Computed values

Formula, Space group, Case, Theory, Result, measured
GeSi8As7, P2/m, temperature: 300, DFT-r2SCAN, "c-axis phonon thermal conductivity κph at T = 300 K (Boltzmann transport equation, r²SCAN meta-GGA) 4.21 W m-1 K-1", -
ZnGa4P4S, R3m, "temperature: 300, grain: 20", DFT-r2SCAN, "c-axis phonon thermal conductivity κph at T = 300 K (Boltzmann transport equation, r²SCAN meta-GGA) 30.97 W m-1 K-1", -
ZnSb2, Pna21, temperature: 300, DFT-r2SCAN, "c-axis phonon thermal conductivity κph at T = 300 K (Boltzmann transport equation, r²SCAN meta-GGA) 7.70 W m-1 K-1", -
Be2Ge3O8, P21/c, temperature: 300, DFT-r2SCAN, "c-axis phonon thermal conductivity κph at T = 300 K (Boltzmann transport equation, r²SCAN meta-GGA) 11.79 W m-1 K-1", -
RbNaCaI3Br, Pnma, temperature: 300, DFT-r2SCAN, "c-axis phonon thermal conductivity κph at T = 300 K (Boltzmann transport equation, r²SCAN meta-GGA) 0.21 W m-1 K-1", -
chalcopyrite silver gallium telluride, -, temperature: 300, r²SCAN+rVV10, "c-axis phonon thermal conductivity κph at T = 300 K (Boltzmann transport equation, r²SCAN meta-GGA) 1.51 W m-1 K-1", "thermal conductivity 1 W/(m K) (chalcopyrite, 300 K)"
Cs5RbIn2Bi2As2, C2/m, temperature: 300, r²SCAN+rVV10, "c-axis phonon thermal conductivity κph at T = 300 K (Boltzmann transport equation, r²SCAN meta-GGA) 0.25 W m-1 K-1", -
CsSrSbO3, P213, temperature: 300, DFT-r2SCAN, "c-axis phonon thermal conductivity κph at T = 300 K (Boltzmann transport equation, r²SCAN meta-GGA) 0.50 W m-1 K-1", -
Cs5SnSbP2, Pnma, temperature: 300, r²SCAN+rVV10, "c-axis phonon thermal conductivity κph at T = 300 K (Boltzmann transport equation, r²SCAN meta-GGA) 0.25 W m-1 K-1", -
InSnSbO6, P42nm, temperature: 300, DFT-r2SCAN, "c-axis phonon thermal conductivity κph at T = 300 K (Boltzmann transport equation, r²SCAN meta-GGA) 32.56 W m-1 K-1", -
Co3InSnS2, R-3m, temperature: 300, DFT-r2SCAN, "c-axis phonon thermal conductivity κph at T = 300 K (Boltzmann transport equation, r²SCAN meta-GGA) 3.66 W m-1 K-1", -
orthorhombic zinc tin nitride, Pna21, temperature: 300, DFT-r2SCAN, "c-axis phonon thermal conductivity κph at T = 300 K (Boltzmann transport equation, r²SCAN meta-GGA) 45.52 W m-1 K-1; lattice thermal conductivity enhancement on isotopic purification at 300 K (r2SCAN) 16.8 %", -
Cu2CdSiTeSe3, Cm, -, DFT-r2SCAN, "c-axis phonon thermal conductivity κph at T = 300 K (Boltzmann transport equation, r²SCAN meta-GGA) 2.96 W m-1 K-1", -
B4 magnesium sulphide, -, "temperature: 300, grain: 20", r²SCAN+rVV10, "c-axis phonon thermal conductivity κph at T = 300 K (Boltzmann transport equation, r²SCAN meta-GGA) 40.06 W m-1 K-1", -
rutile GeO2, P42/mnm, "temperature: 300, grain: 20", DFT-r2SCAN, "c-axis phonon thermal conductivity κph at T = 300 K (Boltzmann transport equation, r²SCAN meta-GGA) 62.24 W m-1 K-1", "GeO2 (P42/mnm): thermal conductivity 52.9 W/(m K) (film, 1100 nm, along c, 300 K, time-domain thermoreflectance)"
BeGeAs2, I-42d, temperature: 300, r²SCAN+rVV10, "c-axis phonon thermal conductivity κph at T = 300 K (Boltzmann transport equation, r²SCAN meta-GGA) 45.99 W m-1 K-1", -